Calculated properties

[PBEsol] C14 ZrAl₂ (space group P6₃/mmc): total magnetic moment per atom = 0.00 Bohr magnetons per atom
[r²SCAN] fluorite-type SrCl₂: G = 15 GPa, Young's modulus E = 40 GPa [experimental value: shear modulus 14.34 GPa (fluorite, 300 K, Hill average of single-crystal constants, pulse ultrasonic elastic constants)]
[r²SCAN+U] Ba₃Ti₄O₉ (space group C2): E(lowest non-altermagnetic order) − E(lowest altermagnetic order) = -11.6 meV per magnetic atom
[r²SCAN] KZn₂Po₂ (space group P2/c): mass per unit volume = 6.04 g cm⁻³, E_compound − E_competing phases = 55 meV/atom, cohesion energy = 2.14 eV per atom, D(E_F) = 0.04 per eV per atom
[r²SCAN with spin-orbit coupling] In₂GePo (space group I-42d): k-space separation of the Weyl nodes closest to the Fermi level (r2SCAN) = 0.00 Å⁻¹
[r²SCAN] ordered CrTe₀.₅Se₀.₅(10-11) surface (space group P-6m2): surface energy = 0.51 J/m2
[r²SCAN+rVV10] Zr₂CO₆ (space group P-1): atomic volume = 12.5 A^3/atom
[r²SCAN] YFeB (space group P4/nmm): K_0 = 91 GPa
[r²SCAN] Ba₂Sr₂MnFeTa₂O₁₂ (space group C2/m): total magnetic moment per atom = 0.00 Bohr magnetons per atom
[r²SCAN+rVV10] K₃Hg(NO₂)₄(NO₃) (space group Pnma): total magnetic moment per atom = 0.00 Bohr magnetons per atom
[r²SCAN] Nb₅Co₄Ge (space group P1): atomic volume = 14.7 A^3/atom
[r²SCAN+U] Ni₃Fe₂GeO₁₁ (space group R3m): highest magnetic moment on any atom = 3.81 μ_B, μ_0M_s = 0.00 T, FM stabilisation energy against the most favourable competing order = -114.7 meV per magnetic atom
[DD-RSH-CAM with spin-orbit coupling] YBeSiBO₆ (space group P-1): offset of the lowest direct gap above the band gap calculated with DD-RSH-CAM = 0.03 eV
[r²SCAN] LaAu₃C₃ (space group P3m1): mass per unit volume = 10.16 g cm⁻³, E_compound − E_competing phases = 54 meV/atom, cohesion energy = 5.68 eV per atom, D(E_F) = 0.23 per eV per atom
[r²SCAN] MgZrWN₄ (space group P-1), without spin polarization: mass per unit volume = 6.80 g cm⁻³, cohesion energy = 5.96 eV per atom
[r²SCAN+rVV10] Mn3Rh4Ge (space group Im-3m): mass per unit volume = 9.84 g cm⁻³, E_compound − E_competing phases = 15 meV/atom, cohesion energy = 5.24 eV per atom, D(E_F) = 0.50 per eV per atom
[r²SCAN] L21 Au₂MnIn: atomic volume = 18.0 A^3/atom
[r²SCAN+D4] beta′-As₂Te₃: atomic volume = 28.9 A^3/atom [experimental value: As2Te3 (C2/m): volume 28.47 Å³/atom (diffraction)]
[r²SCAN+rVV10] HfO(CO₃) (space group P2₁/c): mass per unit volume = 5.86 g cm⁻³, E_compound − E_competing phases = 74 meV/atom, cohesion energy = 6.85 eV per atom
[r²SCAN+rVV10] AgBi2TaS6 (space group Pmc21): calculated minimum direct energy gap = 0.61 eV
[r²SCAN] Ti₂MoFe₆ (space group R-3m): highest magnetic moment on any atom = 2.62 μ_B, μ_0M_s = 1.26 T, modulus of the electron spin polarization P(E_F) = 20 %
[r²SCAN] Sc₈CrCo₁₅ (space group R-3m), without spin polarization: K_0 = 175 GPa
[r²SCAN] LuFeCo (space group Imma): ΔE_f = -0.18 eV per atom
[r²SCAN+rVV10] PtSb₂S₄ (space group Pnma): total magnetic moment per atom = 0.00 Bohr magnetons per atom